First-principles data

YZnSn (space group P63/mmc), +0.5% biaxial strain in the (0001) plane / r2SCAN+D3(BJ) / V/N: 22 Å3/atom
lithium gallium tin selenide (LiGaSnSe4) (space group Ama2) / HSE06 hybrid DFT / V/N: 27 Å3/atom
VPdGa (space group P63/mmc) / PET-OMat-S (machine-learned potential) (remark: not the ground state) / V/N: 15 Å3/atom
β-brass (CuZn) (space group Pm-3m) / WC / V/N: 12 Å3/atom; vs observed: volume = 12.77 Å³/atom (diffraction)
Cd3STe2 (space group Imm2) / Stillinger-Weber (force field) / V/N: 31 Å3/atom
hafnium telluride (Hf7Te) (space group Fm-3m) / DFT (PBEsol) / V/N: 21 Å3/atom
ordered In0.4Ga0.6P0.8Sb0.2 (space group R3m) / DFT (PBEsol) / V/N: 24 Å3/atom
intermetallic MgZrCoRh (space group P-42m) / HSEsol+SOC / V/N: 15 Å3/atom
titanium tantalum aluminum carbide (Ti3TaAl2C2) (space group P3m1), -0.75% biaxial strain in the (10-10) plane / r2SCAN meta-GGA / V/N: 14 Å3/atom
yttrium oxide (Y2O) (space group P-3m1) / SCAN+rVV10 / V/N: 20 Å3/atom
ordered ReSe1.5Te0.5 (space group P-6m2) / r2SCAN+D3(BJ) (remark: doubtful) / V/N: 22 Å3/atom
intermetallic Au3CuIn2 (space group P3m1) / DFT (PBEsol) / V/N: 18 Å3/atom